V3S4Se2 (P-3m1) by DFT-LDA (remark: doubtful) -> magnetization M 0.00 Bohr magnetons per atom
bcc In by DFT-LDA -> average volume per atom 24.9 Å3/atom; vs experimental value: In (I4/mmm): volume 25.49 Å³/atom (diffraction)
MoZr2TiB8 (Pmmm) by PET-OMat-S (machine-learned potential) -> E_f -0.84 eV/atom
NbSi4CGe4 (R3m) by MACE-MPA-0 (machine-learned potential) -> average volume per atom 19.3 Å3/atom
BeLi2SiO4 (Pc), +0.75% uniaxial strain along [010] by GGA-PBEsol -> lattice constant a 4.698 Å, lattice parameter b 4.980 Å, c 7.682 Å, calculated density 2.685 g/cc, average nearest-neighbor distance 1.717 Å, shortest O–neighbor distance in the first coordination shell 1.639 Å; vs experimental value: BeLi2SiO4 (Pc): a = 4.702 Å (single crystal, single-crystal X-ray diffraction, on the paper's own axes); unstrained BeLi2SiO4 (liberite, Pc): density 2.688 g/cm³
Mg2AsBr (R3m) by PET-MAD-S 1.6 (machine-learned potential) -> average volume per atom 28.7 Å3/atom
In2Ge2O7 (Fd-3m) by GGA-PBE -> lattice constant a 9.878 Å, calculated density 6.710 g/cc, average nearest-neighbor distance 1.975 Å
MgBaLi4Si2 (Pmm2), -2.4% biaxial strain in the (100) plane by DFT-LDA -> average volume per atom 19.2 Å3/atom
Bi3Zn6BrCl2 (P31m) by PBE+D3(BJ) -> calculated energy gap 0.00 eV
NbOBrI, sheet, +1.5% biaxial strain in its plane by GGA-PBEsol -> CBM depth below vacuum 4.26 eV
rock-salt CeN by PBE+D3 -> N(E) within ~0.2 eV of EF 1.355 states/eV per atom, ⟨vF⟩ 2.121 10⁵ m/s
TiZrN2 (P-6m2), +3% biaxial strain in the (10-10) plane by DFT-LDA -> average volume per atom 10.8 Å3/atom
tetragonal YC2 (I4/mmm) by GGA-PBE -> lattice constant a 3.677 Å, c 6.191 Å, calculated density 4.479 g/cc, average nearest-neighbor distance 1.683 Å, shortest C–neighbor distance in the first coordination shell 1.302 Å, distance from C to its farthest first-shell neighbor 1.302 Å; vs experimental value: a = 3.664, c = 6.169 Å (CaC2 type, 297 K, neutron diffraction), density 4.528 g/cm³ (CaC2 type)
BiNaCs2F6 (P4/mmm) by GGA-PBEsol -> hole effective mass (harmonic mean over directions) 0.549 mₑ
chalcopyrite-type ZnGeP2, +1.5% uniaxial strain along [001] by optB88-vdW -> average volume per atom 20.9 Å3/atom; vs experimental value: unstrained ZnGeP2 (I-42d): volume 20.05 Å³/atom (diffraction)
NbNiCo2 (P4/mmm), on the lattice of NbRhCo2 by r²SCAN -> N(E) within ~0.2 eV of EF 0.343 states/eV per atom, ⟨vF⟩ 3.523 10⁵ m/s, near-EF spin polarization -75.00 %, largest atomic spin magnetic moment 0.775 μB
PbSi4C4Sn (P3m1) by GGA-PBE -> calculated density 5.337 g/cc, average nearest-neighbor distance 2.005 Å, lattice constant a 3.209 Å, c 16.96 Å, average Pb-site bond length (4 nearest neighbors) 3.112 Å
PbSiSb2 (R3m) by PBE+D3 -> N(E) within ~0.2 eV of EF 0.410 states/eV per atom, ⟨vF⟩ 6.477 10⁵ m/s
PtFe2Ru (P4/mmm) by GGA-PBEsol -> average volume per atom 12.7 Å3/atom
monoclinic MoRb2O4, +1.5% uniaxial strain along [100] by GLLB-SC -> calculated minimum direct band gap 7.027 eV
CaSrCs5P3 (I-4m2) by PET-OMat-S+D3(BJ) (machine-learned potential) -> average volume per atom 37.6 Å3/atom
PtPd5Ge3 (Amm2), -3% biaxial strain in the (001) plane by GGA-PBEsol -> average volume per atom 14.6 Å3/atom
Sc2InAlN4 (P2/m), -1.5% biaxial strain in the (001) plane, other dimensions held by HSE -> calculated energy gap 2.52 eV
AgLa (Pm-3m) by MS2 -> N(E) within ~0.2 eV of EF 1.011 states/eV per atom, ⟨vF⟩ 4.836 10⁵ m/s